Be₁₃Ba (Fm3̄c)
functional: r2SCAN
magnetic moment per atom: 0.00 μB per atom

Rh₆FeMg₅ (P4/mmm)
functional: r2SCAN
hyperbolic window width ΔE: 0.00 eV
C* value in CIELAB colour space: 1
CIELAB lightness: 78.4
a* (redness/greenness): 0.00
yellowness (b*): 0.0
minimum plasma energy over polarizations: 3.78 eV

Cu2Sb-type dimanganese antimonide
functional: r2SCAN
mass per unit volume: 6.77 g/cm3
energy relative to competing phases: -1 meV/atom
cohesion energy: 3.16 eV atom⁻¹
DOS at the Fermi level: 0.51 per eV per atom
experimental value: density 7 g/cm³

CuAu-type copper gallium telluride, temperature: 300
functional: r2SCAN
r2SCAN-BTE phonon thermal conductivity at 300 K, maximised over all directions: 14.54 W/(m·K)
average lattice thermal conductivity κ_L at 300 K without isotope scattering (Boltzmann transport equation, r2SCAN): 14.04 W/(m·K)
r2SCAN BTE 4ph share of heat-carrying phonon scattering at T = 300 K: 16.6 %
phonon mean free path at 50% cumulative lattice thermal conductivity at 300 K (BTE, r2SCAN): 146.5 nm
BTE-calculated LTC along the a axis at 300 K using r2SCAN: 14.54 W/(m·K)
κ_L along b at 300 K (r2SCAN, phonon BTE): 14.54 W/(m·K)
experimental value: CuGaTe2 (I-42d): thermal conductivity 5.5 W/(m K) (polycrystal, 97% dense, 300 K, absolute steady-state method)

CrB-type yttrium monosilicide
functional: r2SCAN
r2SCAN square-wire resistivity ρ (w = 8 nm, T = 300 K, any SOC correction included): 17.1 μΩ·cm
electron Drude lifetime τ_D at T = 300 K from r2SCAN, with spin–orbit correction if any: 14.5 fs
Ziman resistivity ρ_e-ph at T = 77 K (r²SCAN plus SOC correction, if any): 2.65 μΩ·cm
Drude plasma frequency from r2SCAN, SOC-corrected where applicable: 3.79 eV
d ln ρ_e-ph/dT at T = 300 K (r2SCAN, SOC-corrected where applicable): 0.388 % per K
resistivity anisotropy ρ_max/ρ_min: 6.22

FeZr₂Ge₂ (C2/m)
functional: r2SCAN, from the optical spectrum
free-carrier plasma energy: 2.01 eV

In₂Sr₂O₅ (Pbcm)
functional: HSE06
ΔH_f: -2.10 eV atom⁻¹

CdMg₂Te₃ (Cc)
functional: an optimally tuned hybrid with spin-orbit coupling
calculated band gap: 3.14 eV

Dy2Ni2Sn (P4/mbm)
functional: r2SCAN
hyperbolic window width ΔE: 0.00 eV
C* value in CIELAB colour space: 3
CIELAB lightness: 78
a* (redness/greenness): 3
yellowness (b*): 1
minimum plasma energy over polarizations: 3.33 eV

RbAuS3 (C2/c)
functional: r2SCAN's bands fitted to HSE06's (with spin-orbit coupling)
energy gap E_g of the band structure used, at the HSE06+SOC level: 2.77 eV

CdBa₂As₂ (Cmc2₁)
functional: Meep, on r2SCAN with the gap of HSE06
flat-lens zone efficiency η under 532 nm illumination: 10.1 %

Co₂FeB (Pnma)
functional: r2SCAN
largest atomic magnetic moment: 2.79 Bohr magnetons
μ_0M: 1.71 T
magnitude of the spin polarization at the Fermi level: 54 %